| Formula | Space group | Case | measured | Functional | Remark | Result |
|---|---|---|---|---|---|---|
| Au | Im-3m | (111) surface, 9.4 Å film | - | PBE | - | DOS within ~0.2 eV of EF 0.342 states/eV per atom |
| AuCu3-type LaPd₃ | - | (111)-oriented surface, 4.9 Å film | - | SevenNet-0 (machine-learned potential) | - | surface energy 0.94 J m-2 |
| C | Fd-3m | (110) surface, 11.4 Å film, hydrogen-capped | bulk C (diamond, Fd-3m): smallest direct gap = 7.4 eV (298 K) | RPBE | doubtful | calculated Eg^dir 3.275 eV |
| diamond-cubic Ge | Fd-3m | - | volume = 22.64 Å³/atom (298 K, diffraction) | PBE | - | average volume per atom 23.9 A^3/atom |
| FeNi | - | (001) film, about 9 Å thick ({10-10} on the underlying hexagonal axes), with Ru for the outermost Fe | - | PBEsol | - | work function Φ 4.99 eV |
| tetragonal Ge₂Ru₂Th | I4/mmm, no. 139 | (100)-oriented surface, 8.5 Å film | - | PET-OMat-S (machine-learned potential) | - | surface energy 1.73 J m-2 |
| monoclinic ordered Sn₀.₅Ge₀.₅Sb₂Te₄ | P2/m, no. 10 | sheet, 1 layer | - | LDA | - | VBM depth below vacuum 4.99 eV |
| F₄GaRb | - | (100) film, about 7 Å thick (on the ordered crystal's own axes), with Cl for the outermost F | - | HSE06@PBE | - | VBM depth below vacuum 9.22 eV |